Computed values

Crystal, Space group, System, Theory, Remark, Result, lab value
LiPRhSc, "F-43m, #216", -, PBEsol, -, directional harmonic mean hole mass ⟨1/mh*⟩⁻¹ 0.361 m0; shear modulus (VRH average) 57.57 GPa; Young's modulus (Voigt–Reuss–Hill average) 151.5 GPa; C11 181.5 GPa; C12 114.5 GPa, -
Mg2CdHgZn2Te6, P2, -, PBEsol, -, conduction-band effective mass 0.06 m0, -
CdBe3Se3Te, R3m, -, PBEsol, -, volume 20.8 Å³/atom, -
CCaFLiO3, "P-6m2, #187", -, r²SCAN, -, calculated Eg 4.54 eV, -
I6SnTlY, "P312, #149", -, HSE06, -, volume 47.0 Å³/atom, -
Al2InN3, "I-4m2, #119", -, PBEsol, -, lowest Γ-point phonon frequency excluding acoustic modes (imaginary reported as negative) 156.6 cm-1; direction-averaged lattice contribution to the thermal conductivity at room temperature 89.62 W/m·K; lattice thermal conductivity κ⊥ (normal to c) at room temperature 109.9 W/m·K; average lattice thermal conductivity of the isotopically pure crystal at room temperature 90.19 W/m·K, -
CuRhTaZn, "I-4m2, #119", -, PBEsol, -, lowest Γ-point phonon frequency excluding acoustic modes (imaginary reported as negative) 135.5 cm-1, -
ordered Ge0.75Sn0.25C, "Pm, #6", -, PBEsol, -, DOS near EF (about ±0.2 eV) 0.255 states/eV per atom, -
CaO6SZn2, "R-3, #148", -, DD-r2SCANH, -, calculated Eg 6.15 eV, -
Ca2O3Sr, "P-3m1, #164", pressurized to 6 GPa, PBEsol, -, lowest Γ-point phonon frequency excluding acoustic modes (imaginary reported as negative) 130.4 cm-1; mean electronic dielectric constant ε∞ 3.918; long-wavelength index of refraction (isotropic average) 1.980; extraordinary minus ordinary refractive index 0.003, -
CuInRu, "P4/nmm, #129", -, PBEsol, -, ΔEf 0.08 eV/atom, -
Pt5TeY, "P4/mmm, #123", -, HSE06, -, calculated Eg 0.00 eV, -
CuIr2Y2, "Immm, #71", [010] axis strained uniaxially by -4.5%, MACE-MPA-0 (machine-learned potential), -, "elastic strain energy 12.18 meV atom⁻¹; uniaxial stress (+ tensile, − compressive) -4.557 GPa", -
CNbSe2Ta, "C2/m, #12", -, HSE06+D3(BJ), -, volume 16.2 Å³/atom, -
F6HgMgNa2, "R3, #146", [1-100] axis strained uniaxially by -1%, PBEsol, without LO-TO splitting, maximum zone-center phonon frequency (no LO-TO splitting) 448 cm-1, -
Se2Sn, "P63/mmc, #194", -, HISS+SOC, doubtful: it includes the strain energy of another functional's geometry, energy relative to the 1T phase 337.9 meV atom⁻¹, -
Mn3Nb2V, "P4/mmm, #123", +3% isotropic strain within the (110) plane, PBEsol, -, DOS near EF (about ±0.2 eV) 0.423 states/eV per atom; elastic strain energy 24.82 meV atom⁻¹; average in-plane stress (tensile positive) 9.347 GPa, -
CuGaSr2, "R3m, #160", -, HISS, -, volume 34.6 Å³/atom, -
hcp Au, "P63/mmc, #194", -, HSE12s, -, volume 17.7 Å³/atom, volume 17.77 Å³/atom (diffraction)
CaMg2P2, P-3m1, -, WC, -, conduction-band effective mass 0.40 m0, -
Al2Fe7, "P-3m1, #164", -, CHGNet 0.3.0 (machine-learned potential), -, volume 11.7 Å³/atom, -
BaGe2LaRu2, "P4mm, #99", -, HSE12s, -, calculated Eg 0.00 eV, -
Lu2NS, "R3m, #160", -, PET-OMat-S (machine-learned potential), -, C44 77.37 GPa; ν (Hill average) 0.219; polycrystalline longitudinal sound velocity 4.741 km/s; transverse elastic wave velocity in the polycrystal 2.844 km/s; Debye temperature from elastic constants 367.4 K, -
ordered Sn0.5Ge0.5, "I212121, #24", -, LDA, -, DOS near EF (about ±0.2 eV) 0.046 states/eV per atom, -
Mo2NiPt, "Cmmm, #65", -, PBEsol, without LO-TO splitting, maximum zone-center phonon frequency (no LO-TO splitting) 223 cm-1, -
Ni3Sr2, "Immm, #71", -, r²SCAN, -, bulk modulus K 49 GPa, -
RbNaMgO2, C2/c, at 20 GPa, r²SCAN, -, calculated lowest direct band-gap energy E_dir 4.812 eV, -
rutile HfO2, "P42/mnm, #136", +2% isotropic strain within the (001) plane, TM, -, elastic strain energy 10.95 meV atom⁻¹; average in-plane stress (tensile positive) 7.163 GPa, -
AuIn2Pt, "P-3m1, #164", -, PET-OMat-S (machine-learned potential), without LO-TO splitting, maximum zone-center phonon frequency (no LO-TO splitting) 159 cm-1, -
Co3Ga2Ge, "Cmmm, #65", -, LDA, -, total magnetic moment per atom 0.19 μ_B/atom, -
LiYPtPb, F-43m, -, PBEsol, -, C44 64.93 GPa; ν (Hill average) 0.287; polycrystalline longitudinal sound velocity 3.809 km/s; transverse elastic wave velocity in the polycrystal 2.083 km/s; Debye temperature from elastic constants 258.7 K, -
Ca2Cl2HgO2, "C2/m, #12", -, r²SCAN, -, ε(0) 6.9, -